Computed values

crystal, space group, case, experimental value, method, result
orthorhombic GaAlBP3, C222_1, -, -, PBEsol, electron effective mass 0.35 m₀
Ga7P4Sb3, R3m, on the lattice of Ga7P4As3, -, HSE06, "calculated direct gap Eg,dir 0.592 eV"
orthorhombic Zn4S3Te, Amm2, -, -, HISS, calculated energy band gap 2.11 eV
gamma-TiCu, P4/nmm, +3% biaxial strain in the (110) plane, -, PBEsol, calculated energy band gap 0.00 eV
Ti3Ru4Al, R-3m, -, -, SCAN, volume 13.9 A^3/atom
Mg2ZnCdSe4, Cm, -, -, PET-OMat-S (machine-learned potential), enthalpy of formation -0.95 eV per atom
tetragonal LuRuSn, P4/nmm, -, -, PET-OMat-S (machine-learned potential), lowest optical phonon frequency at Γ (imaginary shown as negative) 73.48 1/cm
cubic Zn4Te3O, P-43m, -, -, PBEsol, lowest optical phonon frequency at Γ (imaginary shown as negative) 62.92 1/cm
rhombohedral LiCdAs, R-3m, -, -, rVV10, enthalpy of formation -0.31 eV per atom
monoclinic CuCd2InSe4, Cm, "+2% biaxial strain in the (010) plane, other dimensions held", -, r2SCAN, average nearest-neighbor distance ⟨dNN⟩ 2.564 angstrom; minimum first-shell coordination distance d_min of Cd 2.625 angstrom; distance from cadmium to the furthest atom in its first coordination sphere 2.745 angstrom
rhombohedral Sr2AgO2Cl, R-3m, -, -, PBEsol, "lowest optical phonon frequency at Γ (imaginary shown as negative) 54.35 1/cm; average ε∞ 3.800; lattice thermal conductivity at 300 K, averaged over x, y and z 3.912 W/m-K; lattice contribution to the thermal conductivity normal to the c axis at 300 K 4.238 W/m-K; κL,c(300 K) 3.260 W/m-K; mean κ_lat of the monoisotopic crystal at T = 300 K 3.953 W/m-K"
cubic PbO (lead(II) oxide), P2_13, -, "PbO (P4/nmm): smallest direct gap = 2.84 eV (300 K, optical absorption)", TASK, "calculated direct gap Eg,dir 3.576 eV"
monoclinic SbSBr (antimony sulfobromide), C2/m, at 4 GPa, "SbSBr (Pnma) at ambient pressure: band gap = 2.2 eV (single crystal, photoconductivity spectrum)", HSE06+D3, "calculated direct gap Eg,dir 2.146 eV"
tetragonal RbKCaH4, I4mm, -, -, HSE06, bulk elastic modulus 19 GPa
tetragonal LiBa4CuC2O10, I-42m, +1.5% uniaxial strain along [100], -, PBEsol, volume 13.8 A^3/atom
tetragonal HfPt4, I4/m, -, -, PBEsol, calculated energy band gap 0.00 eV